Calculated properties

1. w-boron nitride: DFT (PBE) volume 6.0 Å³/atom; vs lab value: BN (F-43m): volume = 5.91 Å³/atom (diffraction)
2. HfTaN2 [P3m1], at the lattice parameters of TaNbN2: DFT (PBEsol) density of states within about 0.4 eV of the Fermi level 0.568 states/eV per atom
3. InS, sheet, on the lattice of InSe: DFT (LDA) ionization energy 6.34 eV
4. C3Si2 [R3m], -3% biaxial strain in the (11-20) plane: DFT (PBEsol) volume 9.2 Å³/atom
5. Ga2YLaO6 [P4/mmm]: DFT (r2SCAN) (remark: doubtful) hole mass (harmonic mean over directions) 1.682 m_e
6. ordered In0.75Ga0.25As [P-43m], uniaxial ε_[111] = +1.6%, ε⊥ = 0: PBE+D3 energy relative to the unstrained cell 1.897 meV/atom, uniaxial stress, positive in tension 1.614 GPa
7. ordered HfSn0.5Si0.25Ge0.25O4 [P-4m2], uniaxial [110] strain of -1.6%: SevenNet-l3i5 (machine-learned potential) volume 12.3 Å³/atom
8. ordered In0.5Ga0.25Al0.25N [Cm]: GW (G₀W₀@PBE) computed band gap 1.43 eV
9. SnSTe [P21/m], +3% biaxial (010) strain at constant perpendicular cell length: PBE+D3(BJ) mean distance to the nearest neighbour 2.745 Å, shortest distance from Sn to its first shell of neighbours 2.632 Å, longest distance from Sn to its first shell of neighbours 2.983 Å
10. ordered In0.25Ga0.75N [Pm], uniaxial [010] strain of -2%: HSE06@PBE computed smallest direct gap 1.883 eV; vs lab value: In0.25Ga0.75N (alloy, wurtzite, P63mc): band gap = 2.71 eV (film, spectroscopic ellipsometry)
11. ordered Hf0.5Zr0.5S2, 2D sheet, under an in-plane biaxial strain of -1%: DFT (LDA) mean distance to the nearest neighbour 2.513 Å, height between the outermost atoms 2.927 Å, shortest distance from Hf to its first shell of neighbours 2.506 Å, longest distance from Hf to its first shell of neighbours 2.512 Å
12. ordered WSe1.75Te0.25 [P3m1]: optB88-vdW computed band gap 0.67 eV
13. SnSi2Ge3 [Cm]: DFT (r2SCAN) (remark: doubtful: it includes the strain energy of another functional's geometry) energy relative to the Cm order with 44% unlike pairs 4.606 meV/atom
14. Cu2CdO3 [P3m1]: DFT (PBEsol) (remark: doubtful) net moment 0.07 μB/atom
15. Ta2O5 (tantalum(V) oxide) [I4/mmm]: HSE06@PBE computed band gap 3.47 eV; vs lab value: Ta2O5 (phase not stated): band gap = 4.0 eV (approximate)
16. W6TaTi [Pmmm], (001) plane strained biaxially by +0.8%: WC computed band gap 0.00 eV